Calculated properties

- Ca10Pt7Si3 in P63/mcm: r²SCAN ρλ figure of merit along the worst transport axis 128 ×10⁻¹⁶ Ω m²
- tetragonal W₄Cr₅ in I4/mmm: r²SCAN theoretical electronic band gap Eg with SOC included 0.00 eV
- Y10In3Bi3 in P-62m: r²SCAN avg. Bader vol. (Y) 21.1 Å3, avg. Bader vol. (In) 42.7 Å3, avg. Bader vol. (Bi) 43.2 Å3
- tetragonal (NH₄)₂OsBr₆ in I4/mmm: r2SCAN+rVV10 minimum N–H interatomic distance 1.03 angstrom, minimum Os–Br interatomic distance 2.46 angstrom
- TaTe2Cl6 in P-1: r2SCAN+rVV10 E_form -1.22 eV/atom
- monoclinic Sr₂AlSi₂ in C2/m: r²SCAN ħω_p 2.31 eV, vF,rms 3.78 ×10⁵ m/s, ρ0λ product 37.5 ×10⁻¹⁶ Ω m², lowest Drude plasma frequency 1.65 eV, maximum plasma energy ħω_p 2.82 eV, resistivity scaling figure of merit ρλ for the best axis 26.3 ×10⁻¹⁶ Ω m²
- tetragonal Sr₂Rh₇P₆ in P4̄2₁m: r²SCAN volume 16.9 Å³ per atom; vs measured: volume = 16.77 Å³/atom (diffraction)
- cubic Ba₂Ca₆Pt in Fm3̄m: r²SCAN λ_dip (reflectance) 630 nm, reflectance R(λ_dip) 57 %
- orthorhombic TiTaP in Pnma: r²SCAN modulus of elasticity in shear 107 GPa, E-modulus 272 GPa, Poisson's ratio 0.27, theoretical density 9.35 g cm⁻³, bulk modulus of elasticity 194 GPa, universal elastic anisotropy (AU) 0.26
- triclinic copper antimony disulfide in P1̄: r2SCAN+rVV10 volume 22.8 Å³ per atom; vs measured: CuSbS2 (Pnma): volume = 20.70 Å³/atom (diffraction)
- tetragonal ZrTi₂PtN in P4/mmm: r²SCAN volume-normalized absorption cross section of a small nanosphere in water (400–700 nm) 16 μm²/μm³, volume-normalized absorption cross section of a small nanosphere in water (700–1350 nm) 5.1 μm²/μm³
- orthorhombic V₂Ru₅Ir in Amm2: r²SCAN V 3d PDOS at EF (states/eV/V atom) 0.97, Ru 4d PDOS at EF (states/eV/Ru atom) 0.98, Ir 5d PDOS at EF (states/eV/Ir atom) 0.65